Calculated properties

compound; space group; case; functional; remark; result; lab value
NbRuCoAg; Pmmm; substitutional gold impurity at the cobalt site (Au_Co), 1 in 8; r²SCAN; -; substitution energy -0.09 eV; -
TlCuF3(100) slab; I4/mcm; 5.9 Å film; r²SCAN; -; "mean distance to the nearest neighbour 2.028 Å; distance between the film's outermost nuclei 5.203 Å; shortest distance between two atoms 1.817 Å"; -
Pb4AsI5; C2/m; -; LAK; doubtful: it includes the strain energy of another functional's geometry; formation energy -0.77 eV/atom; -
InGa3Se3S; Pm; freestanding sheet, 1 layer; PBEsol+D3; -; electron affinity 3.97 eV; -
Ba3HfZrO7; Cmcm; -; HSE; -; calculated band gap 4.90 eV; -
LiPd2; Fd-3m; neutral antisite palladium on the lithium sublattice (Pd_Li), 24-atom cell; LDA; -; density of states within about 0.4 eV of the Fermi level 0.637 states/eV per atom; -
YbAu3; Pmmn; (001) surface, 5.2 Å film; r²SCAN; doubtful: the cells may differ in a second way, such as a distortion that only some of them made, so their differences needn't come from the stated change; density of states within about 0.2 eV of the Fermi level 0.189 states/eV per atom; -
PtSe2; C2/m; -; r2SCAN+D3(BJ); -; volume 21.8 Å³/atom; PtSe2 (P-3m1): volume = 20.18 Å³/atom (diffraction)
SrIrCoSi2; I-4m2; substitutional manganese impurity at the cobalt site (Mn_Co), 1 in 5; LDA; -; "density of states within about 0.4 eV of the Fermi level 0.475 states/eV per atom; spin polarisation near the Fermi level -12.40 %; net spin moment of the cell 1.521 μB; largest spin moment on one atom 2.078 μB"; -
Ni3GeSi2(001) slab; P2_1/m; 7.9 Å film; r²SCAN; -; surface energy 1.83 J/m2; -
SrCoSi; P4/nmm; -; SevenNet-0 (machine-learned potential); "doubtful: it relaxed to a cell whose proportions differ from the given one's by over 8%; without LO-TO splitting"; highest zone-center phonon frequency 378 cm-1; -
CoTeO3(100) slab; Pnma; 12.0 Å film; HSE; not the ground state; largest spin moment on one atom 2.711 μB; -
LaY2BiTe2; C2/m; -; HISS; -; volume 31.4 Å³/atom; -
HfSnS4; C2/m; neutral hafnium self-interstitial (Hf_i), 36-atom cell, from the pure elements; rVV10; -; formation energy -3.93 eV; -
Bi2O2BrI; -; neutral Bi vacancy (site 1 of 2) in a sheet, 24-atom cell; GGA-PBEsol; doubtful; "net spin moment of the cell 0.440 μB; largest spin moment on one atom 0.081 μB"; -
ScPtIn2(100) slab; I4/mmm; 4.5 Å film; HSE; doubtful; density of states within about 0.2 eV of the Fermi level 0.582 states/eV per atom; -
Fe5AlSi4(110) slab; P4/mmm; 7.8 Å film; LDA; doubtful: it includes the strain energy of another functional's geometry; surface energy 2.62 J/m2; -
In2GaAl3As6; P3m1; neutral Al vacancy (site 1 of 3), 36-atom cell, from the pure elements; HSE; doubtful: it includes the strain energy of another functional's geometry; formation energy 3.77 eV; -
PdAu8; I4/mmm; (110) surface, 6.1 Å film; r²SCAN; -; surface energy 1.09 J/m2; -
tetragonal VIr; -; -; r²SCAN; -; volume 13.6 Å³/atom; volume = 13.79 Å³/atom (diffraction)
Mg6CoSn2; P-62m; Al substituting for Mg (13-fold site), 1 in 18; r2SCAN+rVV10; doubtful; substitution energy 0.22 eV; -
Zr3Pt2AuAl3; P31m; substitutional nickel impurity at the platinum site (Ni_Pt), 1 in 6; MACE-MPA-0 (machine-learned potential); doubtful: it relaxed to a cell whose proportions differ from the given one's by over 8%; substitution energy 1.34 eV; -
CaZrO3(11-20) slab; R3c; 11.3 Å film; WC; -; calculated smallest direct gap 3.916 eV; -
B3 TiC; -; neutral copper interstitial (Cu_i), 54-atom cell; r²SCAN; doubtful: two programs disagree under PBEsol; net spin moment of the cell 0.996 μB; -
4H-Ag; -; substitutional hafnium atom (Hf_Ag) (site 1 of 2), 1 in 36; BEEF-vdW; -; density of states within about 0.4 eV of the Fermi level 0.316 states/eV per atom; -
Sr2Cu2Zn; Immm; -; rMS-RPBEl; -; density of states within about 0.2 eV of the Fermi level 0.499 states/eV per atom; -
B-Nb2O5; -; substitutional zirconium impurity at the niobium site (Zr_Nb), 1 in 8; r²SCAN; -; substitution energy 0.61 eV; -
La2Ni2O5; P42/m; -; r²SCAN; -; formation energy -2.53 eV/atom; -
Ta2WMn; Pmma; -; MACE-MPA-0 (machine-learned potential); -; lowest optical phonon at the zone centre (negative if imaginary) 89.30 cm⁻¹; -
Ta4GaB(101) slab; P4/mcc; 9.6 Å film; r²SCAN; -; surface energy 3.05 J/m2; -
TlCu2InCl6; R-3; -; HSE; -; "calculated widest gap near the Fermi level 2.816 eV; calculated gap between filled and empty levels 2.816 eV"; -
FeCoNi4(110) slab; Pmm2; 4.0 Å film; SOGGA; -; work function 5.02 eV; -